revPBE gives monoclinic Ba2CuTeO6 in C2/m (remark: it relaxed far from the starting structure) a spin moment of Cu of 0.54 μB.
Experimentally, YGa (Cmcm) has a volume of 23.79 Å³/atom (diffraction). BLYP gives orthorhombic YGa in Cmcm a volume of 25 Å³/atom.
In the lab, Na2SiO3 (Cmc21) shows a = 10.43, b = 6.02, c = 4.81 Å (diffraction, on the paper's own axes). DFT (r2SCAN) predicts that Na2SiO3 in Cmc21 has a lattice constant a of 10.514 Å, a lattice constant b of 6.064 Å and a lattice constant c of 4.795 Å.
DFT (r2SCAN) gives Cs2HgCl4 in Pnma an elastic constant C33 of 11.1 GPa, an elastic constant C44 of 1.1 GPa and an elastic constant C66 of 2.2 GPa.
Measurements on TbScO3 (Pnma) find a volume of 12.39 Å³/atom (diffraction). HSEsol gives orthorhombic TbScO3 in Pnma a volume of 12 Å³/atom.
As measured, PtAl (P213) has a formation enthalpy of -47.95 kcal/mol (298 K). SCAN gives B20 PtAl in P213 an energy of formation of -1.3 eV/atom.
MS2 gives orthorhombic KFeO2 in Pbca (remark: in its own antiferromagnetic order) a net moment of 0.0 μB/atom.
As measured, Ni2MnGa (Fm-3m) has an ordered moment of 0.24 μB (L2_1, for Ni, extrapolated to 0 K by fit, polarised neutron scattering) and an ordered moment of 3.05 μB (for Mn, 220 K, powder neutron diffraction). OFR2 predicts that cubic Ni2MnGa in Fm-3m has a spin moment of Ni of 0.43 μB and a spin moment of Mn of 3.37 μB.
In the lab, PbTe (Fm-3m) shows a formation enthalpy of -68.6 kJ/mol (cubic, 298 K). r2SCAN-L gives B1 PbTe an energy of formation of -0.5 eV/atom.
PBE+D3 predicts that hexagonal V2GeC in P63/mmc has a net moment of 0.0 μB/atom.
When GaAs (F-43m) is measured, the zone-centre TO phonon is 268 cm⁻¹ (single crystal, approximate, infrared absorption). r2SCANh gives zinc-blende GaAs a TO phonon at Γ of 269 cm⁻¹.
LAK predicts that hexagonal Cr2GaC in P63/mmc has an energy of formation of 0.0 eV/atom.